DFT results

Sn5C (Fmmm)
functional: HSE06
calculated band gap: 0.0 eV

wolframite-type NiMoO<sub>4</sub> (P2/c, no. 13), under uniaxial strain of -0.8% in the [010] direction
functional: HSE06
calculated band gap: 3.1 eV
experimental value: unstrained NiMoO4 (P2/c): band gap 1.7 eV (polycrystal, 295 K, optical reflectance edge)

CsSbTe<sub>2</sub> (R3m, no. 160)
functional: HSE06
calculated band gap: 1.1 eV

AgSbO<sub>2</sub> (R-3m, no. 166)
functional: r²SCAN
calculated band gap: 0.0 eV

C<sub>4</sub>H<sub>12</sub>Br<sub>4</sub>FeP (F-43m, no. 216), +1% (001) biaxial strain
functional: LDA
calculated band gap: 1.0 eV

C10H10AuN2Te8 (P-1)
functional: rev-vdW-DF2
calculated band gap: 0.0 eV

RhSbSe<sub>4</sub> (C2/m, no. 12)
functional: r2SCAN+rVV10
remark: doubtful: the gap is so narrow that the bands may be crossed or inverted
calculated band gap: 0.1 eV

Ir<sub>2</sub>CoPt (P4mm, no. 99), 90° spin spiral
functional: rVV10
calculated band gap: 0.0 eV